Calculated properties

Calculations on Mo1 Ta1 in P4/nmm, tetragonal with PET-OMAD-S (machine-learned potential) yield a bulk modulus B of 216 GPa. Calculations on Al1 Rh3 Y1 in Pm-3m, cubic with PET-OMAD-S (machine-learned potential) yield a bulk modulus B of 134 GPa. Calculations on CaGeO3 in R-3c with PBEsol yield a bulk modulus B of 74 GPa. As measured, CaGeO3 (orthorhombic perovskite, Pnma) has a bulk modulus of 194 GPa (single crystal, high-pressure single-crystal X-ray diffraction). Calculations on C1 N2 Nb1 Ti2 in I4mm, tetragonal with PBEsol yield a bulk modulus B of 297 GPa. With GFN1-xTB (tight binding), we obtain for Ge1 Si4 Sn1 in I-4m2, tetragonal a bulk modulus B of 79 GPa. Calculations on γ-CuTi-type TiAg with PBEsol yield a bulk modulus B of 122 GPa. With PBEsol, we obtain for Na4BrF3 in Pm-3m a bulk modulus B of 33 GPa. Calculations on alpha-Sn (under biaxial strain of +1.5% in the (001) plane) with PBEsol yield a bulk modulus B of 39 GPa. In the lab, unstrained Sn (diamond cubic (alpha), Fd-3m) shows a bulk modulus of 43 GPa. With r2SCAN, we obtain for NbMo2 in P-3m1 a bulk modulus B of 239 GPa. With PBEsol, we obtain for zinc-blende CdTe (under biaxial strain of +2.4% in the (001) plane) a bulk modulus B of 39 GPa. As measured, unstrained CdTe (F-43m) has a bulk modulus of 42.9 GPa. With PBEsol, we obtain for L21 HfPd2Al (at a pressure of 8 GPa) a bulk modulus B of 210 GPa. With PBE, we obtain for rock-salt KCl in Fm-3m a bulk modulus B of 16 GPa. In experiments on KCl (Fm-3m), the bulk modulus is 18.2 GPa (298 K). With PBEsol, we obtain for Ta1 Ti2 W1 in F-43m, cubic a bulk modulus B of 182 GPa. With PBEsol, we obtain for Li1 O2 Ti1 in I41/amd, tetragonal a bulk modulus B of 186 GPa. With GFN1-xTB (tight binding), we obtain for ordered PbTe0.75Se0.25 in Pm-3m, cubic a bulk modulus B of 95 GPa. With PBEsol, we obtain for ScYGaN3 in P3m1 a bulk modulus B of 195 GPa.